1. zinc-blende CdTe in F-43m, at 3 GPa: GGA-PBEsol (remark: without LO-TO splitting) highest-frequency Γ mode without LO–TO splitting 158 cm^-1; vs observed: CdTe (F-43m) at ambient pressure: highest zone-centre phonon = 141 cm⁻¹ (Raman scattering)
2. B1 HfN, +1% uniaxial strain parallel to [001]: SevenNet-l3i5 (machine-learned potential) (remark: without LO-TO splitting) highest-frequency Γ mode without LO–TO splitting 442 cm^-1
3. γ-TiAl, -1.5% equibiaxial strain in (001): r²SCAN (remark: without LO-TO splitting) highest-frequency Γ mode without LO–TO splitting 313 cm^-1
4. MgAgSb in F-43m: GGA-PBEsol (remark: without LO-TO splitting) highest-frequency Γ mode without LO–TO splitting 180 cm^-1
5. cubic ReO3 in Pm-3m: GGA-PBEsol (remark: without LO-TO splitting) highest-frequency Γ mode without LO–TO splitting 699 cm^-1
6. NaTl-type LiGa, (001) in-plane biaxial strain of -3%, no out-of-plane cell relaxation: vdW-DF2 (remark: without LO-TO splitting) highest-frequency Γ mode without LO–TO splitting 321 cm^-1
7. rutile RuO2: PET-OMAD-S (machine-learned potential) (remark: without LO-TO splitting) highest-frequency Γ mode without LO–TO splitting 711 cm^-1; vs observed: highest zone-centre phonon = 715 cm⁻¹ (rutile, B2g, highest of Raman-active modes only, Raman scattering)
8. fluorite-type SrCl2, +2% equibiaxial strain in (001): LDA (remark: without LO-TO splitting) highest-frequency Γ mode without LO–TO splitting 198 cm^-1
9. zinc blende GaP: GGA-PBEsol (remark: without LO-TO splitting) highest-frequency Γ mode without LO–TO splitting 357 cm^-1; vs observed: highest zone-centre phonon = 364.2 cm⁻¹ (far-infrared ellipsometry)
10. orthorhombic K2AgP in Cmcm: GGA-PBEsol (remark: without LO-TO splitting) highest-frequency Γ mode without LO–TO splitting 302 cm^-1
11. wurtzite AlSb: PET-OMAD-S (machine-learned potential) (remark: without LO-TO splitting) highest-frequency Γ mode without LO–TO splitting 318 cm^-1; vs observed: AlSb (F-43m): highest zone-centre phonon = 319 cm⁻¹ (infrared reststrahlen reflectivity)
12. hexagonal W2AlN in P6_3/mmc: GGA-PBEsol (remark: without LO-TO splitting) highest-frequency Γ mode without LO–TO splitting 611 cm^-1
13. rock salt YS in Fm-3m, external pressure of 1.5 GPa: GGA-PBEsol (remark: without LO-TO splitting) highest-frequency Γ mode without LO–TO splitting 308 cm^-1
14. orthorhombic TaW3 in Cmmm: PET-OMAD-S (machine-learned potential) (remark: without LO-TO splitting) highest-frequency Γ mode without LO–TO splitting 204 cm^-1
15. rutile ZnF2 in P42/mnm, at 3 GPa: GGA-PBEsol (remark: without LO-TO splitting) highest-frequency Γ mode without LO–TO splitting 530 cm^-1; vs observed: ZnF2 (rutile, P42/mnm) at ambient pressure: highest zone-centre phonon = 522 cm⁻¹ (single crystal, B2g, Raman)
16. Ruddlesden-Popper Ba2SnO4, external pressure of 3 GPa: GGA-PBEsol (remark: without LO-TO splitting) highest-frequency Γ mode without LO–TO splitting 641 cm^-1